Computed values

* In3GaTe2SeS, sheet: GGA-PBEsol ionization potential 5.65 eV
* wurtzite beryllium oxide in No. 186, (11-20)-oriented surface, t_film = 8.1 Å: SCAN (remark: doubtful: it includes the strain energy of another functional's geometry) surface energy 1.63 J/m²
* Mo3 S3 Te5 W1 in No. 1: HSE calculated widest gap near the Fermi level 0.936 eV, calculated gap between filled and empty levels 0.936 eV
* Ni (nickel) in No. 225, (111)-oriented surface, t_film = 12.2 Å: GGA-PBE work function 5.06 eV [lab value: work function = 5.22 eV (fcc, single crystal, (111) face, thermionic emission)]
* GaSe (gallium selenide), substitutional arsenic on the selenium site (As_Se) in a sheet, dopant: As, 12.5%: GGA-PBE (remark: doubtful) electron affinity 5.40 eV
* In4Se3S in Pm-3m: PET-MAD-S 1.6 (machine-learned potential) volume 24.6 Å³ per atom
* Pt1 Si2 Zr1 in No. 31: GGA-PBEsol formation energy -0.80 eV per atom
* Al2 Ga1 Mg6 O12 Sc1 in No. 6: r²SCAN (remark: doubtful) hole mass (harmonic mean over directions) 3.617 m_e
* Mo3InSe3 in P63/m: GGA-PBEsol formation energy -0.44 eV per atom
* Al2 As5 Ga3 in No. 160, (11-20)-oriented surface, t_film = 4.1 Å: GGA-PBE surface energy 0.48 J/m²
* C2 Si1 Ta1 in No. 160, (11-20)-oriented surface, t_film = 6.4 Å: GGA-PBEsol surface energy 2.06 J/m²
* Br4 Co1 Ni1 in No. 12, 2D sheet, 2-layer-thick film: GGA-PBE work function 5.58 eV
* HfTiO4 in Pmn21, (100) surface, 7.8 Å film: GGA-PBEsol electron affinity 3.43 eV
* low cristobalite (silica), (100)-oriented surface, t_film = 10.2 Å: HSE06@PBE calculated smallest direct gap 4.138 eV [lab value: bulk SiO2 (P42/mnm): optical gap = 8.75 eV (single crystal, 290 K, optical absorption threshold)]
* CdCl2-type cobalt chloride: rev-vdW-DF2 volume 19.9 Å³ per atom [lab value: volume = 21.09 Å³/atom (diffraction)]
* Ge1 Si1 in No. 166, (11-20)-oriented surface, hydrogen-terminated film, 7.9 Å thick: HSE06@PBE electron affinity 3.11 eV